First-principles data

LDA predicts that WTeO6 [#148] (remark: without LO-TO splitting) has a maximum zone-center phonon frequency (no LO-TO splitting) of 959 cm-1.

HSE06 gives Sc2Mn2Ni3Ru [#69] (remark: without LO-TO splitting) a maximum zone-center phonon frequency (no LO-TO splitting) of 310 cm-1.

HSE06 predicts that Ti3GaC [Pm-3m] (remark: without LO-TO splitting) has a maximum zone-center phonon frequency (no LO-TO splitting) of 727 cm-1.

PBEsol predicts that HfNb4 [R-3m] (remark: without LO-TO splitting) has a maximum zone-center phonon frequency (no LO-TO splitting) of 179 cm-1.

r2SCAN predicts that Au2TiAl [#225] (remark: without LO-TO splitting) has a maximum zone-center phonon frequency (no LO-TO splitting) of 222 cm-1.

PET-OMAD-S (machine-learned potential) gives Zr2In [#139] (remark: without LO-TO splitting) a maximum zone-center phonon frequency (no LO-TO splitting) of 158 cm-1.

PBEsol gives InAl2P3 [Imm2] (remark: without LO-TO splitting) a maximum zone-center phonon frequency (no LO-TO splitting) of 438 cm-1.

PET-OMat-S (machine-learned potential) gives Hf2Ta2CN2 [#44] (remark: without LO-TO splitting) a maximum zone-center phonon frequency (no LO-TO splitting) of 625 cm-1.

PBEsol gives ZrNiGe2 [#129] (remark: without LO-TO splitting) a maximum zone-center phonon frequency (no LO-TO splitting) of 272 cm-1.

PET-OMAD-S (machine-learned potential) gives Pd3In [#221] (remark: without LO-TO splitting) a maximum zone-center phonon frequency (no LO-TO splitting) of 201 cm-1.

HSE06 predicts that zinc-blende cadmium selenide [#216] (uniaxial [110] strain of -3%) (remark: without LO-TO splitting) has a maximum zone-center phonon frequency (no LO-TO splitting) of 168 cm-1. In experiments on unstrained CdSe (zincblende, F-43m), the zone-centre TO phonon is 169 cm⁻¹ (300 K).

r2SCAN predicts that MgCO3 [P321] (-1% uniaxial strain along [0001]) (remark: without LO-TO splitting) has a maximum zone-center phonon frequency (no LO-TO splitting) of 1471 cm-1. When unstrained MgCO3 (R-3c) is measured, the highest zone-centre phonon is 1446 cm⁻¹ (single crystal, Raman).

HSE06 predicts that NbTaW2Si2 [#42] (remark: without LO-TO splitting) has a maximum zone-center phonon frequency (no LO-TO splitting) of 477 cm-1.

PET-OMAD-S (machine-learned potential) predicts that Be2Hg4Se5Te [#156] (remark: without LO-TO splitting) has a maximum zone-center phonon frequency (no LO-TO splitting) of 518 cm-1.

LDA predicts that B4P3Sb [P3m1] (+1% uniaxial strain along [1-100]) (remark: without LO-TO splitting) has a maximum zone-center phonon frequency (no LO-TO splitting) of 795 cm-1.

BEEF-vdW gives SrMg4Sc [#216] (remark: without LO-TO splitting) a maximum zone-center phonon frequency (no LO-TO splitting) of 316 cm-1.

optPBE-vdW predicts that infinite-layer SrCuO2 ((001) plane strained biaxially by +1.6%) (remark: without LO-TO splitting) has a maximum zone-center phonon frequency (no LO-TO splitting) of 429 cm-1. In the lab, unstrained SrCuO2 (Cmcm) shows a highest zone-centre phonon of 580 cm⁻¹ (single crystal, polarized far-infrared reflectivity fit).

r2SCAN predicts that W8Hg [#139] (remark: without LO-TO splitting) has a maximum zone-center phonon frequency (no LO-TO splitting) of 214 cm-1.

PET-MAD-S 1.6+D3(BJ) (machine-learned potential) predicts that Hf4ZrS6Se4 [P3m1] (remark: without LO-TO splitting) has a maximum zone-center phonon frequency (no LO-TO splitting) of 326 cm-1.

PET-MAD-S 1.6 (machine-learned potential) gives SrLaPd2 [P4/mmm] (remark: without LO-TO splitting) a maximum zone-center phonon frequency (no LO-TO splitting) of 145 cm-1.

r2SCAN predicts that RbCdIrBr4Cl2 [C2] (+1.2% biaxial strain in the (100) plane) (remark: without LO-TO splitting) has a maximum zone-center phonon frequency (no LO-TO splitting) of 309 cm-1.

LDA gives GeS2 (germanium(IV) sulfide) [#122] (+3% (001) biaxial strain, out-of-plane dimension fixed) (remark: doubtful: it relaxed to a cell whose proportions differ from the given one's by over 8%; without LO-TO splitting) a maximum zone-center phonon frequency (no LO-TO splitting) of 394 cm-1.

PET-OMat-S (machine-learned potential) predicts that Heusler TaCo2Ga (-3.6% (001) biaxial strain, out-of-plane dimension fixed) (remark: without LO-TO splitting) has a maximum zone-center phonon frequency (no LO-TO splitting) of 243 cm-1.

r2SCAN gives In6GaAlP8 [#160] (remark: without LO-TO splitting) a maximum zone-center phonon frequency (no LO-TO splitting) of 445 cm-1.

r2SCAN predicts that CrAs2 (chromium diarsenide) [#187] (remark: without LO-TO splitting) has a maximum zone-center phonon frequency (no LO-TO splitting) of 346 cm-1.

PBEsol predicts that ZnAl2GeO6 [#146] (remark: without LO-TO splitting) has a maximum zone-center phonon frequency (no LO-TO splitting) of 705 cm-1.

HSE06 gives Nb4Ni [#69] (12 GPa) (remark: without LO-TO splitting) a maximum zone-center phonon frequency (no LO-TO splitting) of 268 cm-1.

PBEsol predicts that NbPt [#123] (remark: without LO-TO splitting) has a maximum zone-center phonon frequency (no LO-TO splitting) of 191 cm-1.

PBEsol predicts that CsK4CuO2Se [#123] (uniaxial [001] strain of -0.75%) (remark: without LO-TO splitting) has a maximum zone-center phonon frequency (no LO-TO splitting) of 637 cm-1.

PBEsol gives Ca2ZnN2 [#12] (remark: without LO-TO splitting) a maximum zone-center phonon frequency (no LO-TO splitting) of 591 cm-1.

PBEsol predicts that In2Al2PAs3 [#115] (+2% (110) biaxial strain, out-of-plane dimension fixed) (remark: without LO-TO splitting) has a maximum zone-center phonon frequency (no LO-TO splitting) of 353 cm-1.

r²SCAN+D3(BJ) predicts that SrBi2ZrO6 [#146] (4 GPa) (remark: without LO-TO splitting) has a maximum zone-center phonon frequency (no LO-TO splitting) of 640 cm-1.